Compound	Symmetry	measured	Method	Theoretical energy gap [eV]
AlSiO3	P-31m	-	PBE0	7.58
P4O7Se	P21/c, No. 14	-	G0W0 with spin-orbit coupling	6.54
Hf3Co4Ge2Si2	Immm, No. 71	-	r2SCAN meta-GGA	0.00
CuGe2P3	Cc, No. 9	CuGe2P3 (phase not stated): band gap 0.9 eV (298 K)	HSE06 hybrid DFT	0.64
Mo2AsS2	P21/m, No. 11	-	r2SCAN meta-GGA	0.00
Ba3SiI2	Fddd, No. 70	-	HSE06 hybrid DFT	0.64
Al6Ge5	R-3c	-	HSE06 hybrid DFT	0.83
MgZrF6	Fm-3m	-	HSE06 hybrid DFT	9.15
Mn2FeSbO6	Pc, No. 7	-	HSE06 hybrid DFT	2.60
Ag2CdGeTe4	I-4, No. 82	-	HSE06 hybrid DFT	0.82
Li2MgZrO4	I-4m2, No. 119	-	r2SCAN meta-GGA	3.68
YFe2Si2	I4/mmm, No. 139	-	DFT (PBEsol)	0.00
CdIn4Sb4S	Imm2, No. 44	-	HSE06 hybrid DFT	0.30
BiO2	C2/c	optical gap 2.0 eV (at an unstated temperature)	HSE06 hybrid DFT	2.35
magnesium thiochromite	Fd-3m, No. 227	-	HSE06 hybrid DFT	2.40
Cd5OS4	I-4m2, No. 119	-	HSE06 hybrid DFT	1.80